First-principles data

Calculations on 3C-silicon carbide (-3% uniaxial strain along [110]) with r2SCAN yield a volume per atom of 10.2 Å³ per atom. When unstrained SiC (F-43m) is measured, the volume is 10.35 Å³/atom (diffraction).

With PBE, we obtain for a 2D form of SnHfSeS3 (-1.6% uniaxial strain in its plane, at right angles to a shortest lattice vector) a strain-induced change in total energy of 1.986 meV per atom and a uniaxial stress as force per unit width (positive for tension) of -0.922 N/m.

With PET-OMat-S (machine-learned potential), we obtain for Sn2Ag3In2 (C2/m) a volume per atom of 23.1 Å³ per atom.

Calculations on Ca2H3AsO6 (P-62m) with PBEsol+D3(BJ)-ATM yield a conduction-band effective mass of 0.48 m0.

Calculations on Hg6Si2O7 (C2/m) (+0.5% uniaxial strain along [010]) with PBE yield a harmonic average of the effective mass of holes over crystal directions of 0.674 m0.

With revTPSS, we obtain for a sheet of Zn3CdBr8 an ionization potential (IP) of 7.16 eV.

Calculations on PdAuSn8 (C222) (+1.6% uniaxial strain along [010], other dimensions held) with PBE yield a DOS within ~0.2 eV of EF of 0.394 states/eV per atom.

Calculations on rock-salt lead(II) selenide with LDA yield a volume per atom of 27.7 Å³ per atom. Experimentally, it has a volume of 28.45 Å³/atom (120 K, diffraction).

With PBEsol, we obtain for Zn3SeTe2 (I-4m2) (-1.2% uniaxial strain along [001]) (remark: doubtful) a total (electronic + ionic) dielectric constant of 11.4.

With LDA, we obtain for copper gallium oxide (I4mm) (at 8 GPa) a mean carrier speed at the Fermi energy of 5.034 10⁵ m/s.

With PW91, we obtain for YPb2TaO6 (Amm2) (+4.5% uniaxial strain along [010]) a volume per atom of 16.4 Å³ per atom.

Calculations on Pb2TiSnO6 (Amm2) with revPBE yield a conduction-band effective mass of 0.38 m0.